Simulation summary

According to r2SCAN+D3(BJ), Co2S (Cmcm) (at p = 2 GPa) has a V/N of 13.1 A^3/atom.
At the HLE17 level, AgPt5 (P4/mmm) ((100) in-plane biaxial strain of +1.6%, no out-of-plane cell relaxation) shows a mean density of states in a window of roughly ±0.2 eV centred on EF of 1.459 states/eV per atom.
According to r²SCAN, Mo3NbSe6Te2 (P3m1) (at p = 4 GPa) has a mean density of states in a window of roughly ±0.4 eV centred on EF of 0.274 states/eV per atom.
At the PET-OMat-S (machine-learned potential) level, 2H-AlCuO2 (+2.4% uniaxial strain parallel to [11-20]) shows an E(ε) − E(0) of 4.306 meV atom⁻¹ and a σ_uniaxial (tensile > 0) of 5.525 GPa.
At the r²SCAN level, Fe3Pt2 (P-3m1) (constrained to the Fe3Ni2 lattice) shows a mean density of states in a window of roughly ±0.2 eV centred on EF of 0.655 states/eV per atom, a spin polarization P close to the Fermi level of -72.75 % and a max. atomic spin moment ms of 2.965 μB.
According to HSE06+D3, CSe2 (Pbcn) has a crystallographic density Dx of 2.767 g/cm^3, a mean nearest-neighbor separation of 1.687 Å, a lattice constant a of 6.337 Å, a unit-cell edge length b of 8.258 Å, a c lattice constant of 7.797 Å and a mean distance between the Se site and its first-shell neighbors of 1.687 Å.
At the r²SCAN level, GaHf2Ni4Zn (P-3m1) (+0.8% uniaxial strain parallel to [1-100]) shows a V/N of 14.1 A^3/atom.
According to r²SCAN, Mg4Cd4Te3SSe4 (P1) has a heat of formation of -0.88 eV atom⁻¹.
According to HSE06+D3, C10H18 (P21/c) (at p = 1 GPa) has a longest H bond length in the first coordination shell of 1.100 Å and a ΔV/V of -7.318 %.
At the HSE level, GaS4V (Pnc2) (remark: doubtful: this method may have relaxed the cell to another structure than the given one) shows a calculated bandgap of 0.63 eV.
According to HSE, Al3Pt2Ta (P4/mmm) has a mean density of states in a window of roughly ±0.2 eV centred on EF of 0.260 states/eV per atom.
At the SevenNet-0+D3(BJ) (machine-learned potential) level, Ba5Bi2OS (P4/mmm) shows a heat of formation of -1.61 eV atom⁻¹.
According to r²SCAN, Pd5Co2Sn (I4/mmm) has an isotropic aggregate VS of 2.260 km s⁻¹ and an elastic-constant Debye temperature TD of 309.2 K.
At the HISS level, pyrite-type N2Pt ((001) in-plane biaxial strain of +1.6%, no out-of-plane cell relaxation) shows a calculated direct band gap of 3.109 eV and a harmonic mean of the directional hole effective masses of 0.278 mₑ.
At the HSE level, BiNbO6Sn2 (R3) shows a me* of 1.05 mₑ.
According to GGA-PBEsol, NSc2YZn (P4/mmm) (remark: without LO-TO splitting) has a maximum zone-center phonon frequency (no LO-TO splitting) of 457 cm⁻¹.
According to GGA-PBEsol, Cu4Ni3Rh (I4/mmm) has a crystallographic density Dx of 9.808 g/cm^3, a mean nearest-neighbor separation of 2.486 Å, a lattice constant a of 3.537 Å, a c lattice constant of 14.43 Å and a mean bond length between the Ni site and its 12 nearest neighbours of 2.508 Å.
According to HSE, CaS2 (C2/c) (remark: doubtful) has a harmonic mean of the directional hole effective masses of 1.053 mₑ.
According to HSE, Ag6CdMg5 (Immm) has a heat of formation of -0.21 eV atom⁻¹.
At the r²SCAN level, PtTa4Ti5 (P4/mmm) shows a V/N of 17.0 A^3/atom.
At the GGA-PBEsol level, Ca2N2Ni (C2/m) shows an elastic-constant Debye temperature TD of 440.5 K.
According to PET-OMAD-S (machine-learned potential), Zn5Te2SSe2 (P1) (P1 order with 50% unlike pairs) has a total energy with respect to the P1 configuration with 67% unlike-atom pairs of 1.317 meV atom⁻¹.
At the r²SCAN level, CoTa2 (I4/mcm) (+0.8% uniaxial strain parallel to [001]) shows a V/N of 15.4 A^3/atom. In the lab, unstrained CoTa2 (I4/mcm) shows a volume of 15.49 Å³/atom (diffraction).
At the AM05 level, Y3AlO6 (R3) (at 6 GPa) (remark: doubtful) shows a harmonic mean of the directional hole effective masses of 2.078 mₑ.